Computed values

Q: What does r²SCAN give for Pt$_{3}$Ag in Pm$\bar{3}$m (using the CuPt$_{3}$ cell parameters)?
A: The mean density of states in a window of roughly ±0.2 eV centred on E$_{F}$ is 0.794 states/eV per atom.

Task: estimate the PBEsol result for ReSc$_{2}$O$_{5}$ in P4/n (remark: doubtful: the cell is unstable against strain in DFT).
Answer: C$_{11}$ 266.1 GPa, C$_{12}$ 139.9 GPa, C$_{13}$ 85.01 GPa, C$_{33}$ 264.9 GPa and C$_{44}$ -231.8 GPa

Q: What does PBE+D3(BJ) give for zinc-blende ZnSe in F$\bar{4}$3m?
A: The VRH shear modulus G is 27.59 GPa, the modulus of elasticity (Hill average) is 72.42 GPa, the C$_{11}$ is 86.66 GPa, the C$_{12}$ is 53.27 GPa and the C$_{44}$ is 38.63 GPa.
When it is measured, the shear modulus is 29.1 GPa, the Young's modulus is 67.2 GPa (polycrystal, 298 K, chemical vapour deposited), the C11 is 81 GPa (cubic, 293 K), the C12 is 48.8 GPa (298 K) and the C44 is 40.6 GPa (295 K, ultrasonic pulse echo).

Q: What does PBE give for Ga$_{3}$P$_{2}$As in Cc?
A: The average volume per atom is 22.1 Å³ per atom.

Q: What does B3LYP give for MgLaYO4 in I4mm (at 6 GPa)?
A: The calculated E$_{g}$ (direct) is 4.700 eV.

Q: What does r²SCAN give for ordered Cd$_{0.5}$Zn$_{0.5}$Se in P3m1 (using the CdZnS$_{2}$ cell parameters)?
A: The m$_{e}$* is 0.13 mₑ.

Q: What does PBEsol give for delafossite ScCuO2 in R-3m (remark: without LO-TO splitting)?
A: The top zone-centre optical mode is 693 cm⁻¹.

Q: What does PET-OMAD-S (machine-learned potential) give for TaNbBi2 in Pc?
A: The K$_{0}$ is 118 GPa.

Q: What does r²SCAN+D3(BJ) give for ordered In$_{0.5}$Ga$_{0.5}$Se in R3m (+4.5% uniaxial strain parallel to [1$\bar{1}$00])?
A: The average volume per atom is 27.4 Å³ per atom.

Task: estimate the LDA result for TiSi$_{2}$O$_{6}$ in C222 ((100) biaxial strain, ε = -2.4%).
Answer: m$_{e}$* 2.67 mₑ

Q: What does PBEsol give for Pb3ZrTi2O9 in Pm?
A: The softest optical mode frequency at q = 0 (negative if unstable) is 46.07 cm⁻¹.

Q: What does r²SCAN give for Pb4CI4 in I4/mmm (on the lattice of Ca4CI4)?
A: The average nearest-neighbor distance is 2.949 Å and the first-shell ⟨d⟩ at the Pb site is 2.667 Å.